First-principles data

With DFT-LDA, we obtain for the (100) surface of LaInOSe2 in P4/nmm (4.1 Å film) (remark: doubtful: it includes the strain energy of another functional's geometry) a surface energy σ of 0.5 J/m².
Calculations on the point defect Si_{N} (site 1 of 7) in Ga6AlN7 in R3m (dopant: Si, 4.76%) with HSE06 hybrid DFT yield a calculated electronic gap between occupied and empty levels of 0.000 eV.
With r2SCAN+SOC, we obtain for the (100) surface of CaPdBi in Pnma (3.7 Å film) (remark: doubtful: it includes the strain energy of another functional's geometry) a surface energy σ of 0.8 J/m².
Calculations on the point defect C_{N} (site 3 of 7) in In3GaAl3N7 in R3m (1 out of 21) with r2SCAN+D4 (remark: doubtful: the moment doesn't fit the electron count, so bands are partly filled on this k-mesh) yield a total magnetization of the cell of 0.618 μB and a largest single-site spin moment (m_max) of 0.140 μB.
With DFT (PBEsol), we obtain for the point defect Sb_{Sn} (site 3 of 3) in ScMn6Sn6 in P6/mmm (1 out of 18) (remark: doubtful: the average over energy may be far from the value at the Fermi level itself, and can even change the other way) an electronic DOS in a window of about ±0.4 eV centered on the Fermi energy of 0.550 states/eV per atom and a spin polarisation in the vicinity of the Fermi level of -8.53 %.
Calculations on the (11-20) surface of CaAg2Se2 in P-3m1 (d_slab = 4.3 Å) with HSE06 hybrid DFT yield an avg. NN distance rNN of 2.659 Å, a film thickness measured between the outermost atomic centers of 2.459 Å and a smallest interatomic separation of 2.611 Å.
Calculations on half-Heusler MnPtSn with HSE06 hybrid DFT yield an elastic modulus C44 of 32.35 GPa, a largest single-site spin moment (m_max) of 4.444 μB, a ν (Hill average) of 0.374, a longitudinal wave speed cL in a polycrystal of 3.813 km s⁻¹, a polycrystalline shear wave velocity of 1.708 km s⁻¹ and an elastic-constant Debye temperature TD of 210.1 K. In the lab, it shows an ordered moment of 3.52 μB (cubic half-Heusler, for Mn, 2 K, powder neutron diffraction).
Calculations on Na2AuCoO4 in Amm2 with HISS (remark: not the ground state) yield a calculated maximum bandgap in the neighbourhood of the Fermi energy of 3.891 eV, a calculated electronic gap between occupied and empty levels of 3.891 eV and a largest single-site spin moment (m_max) of 1.776 μB.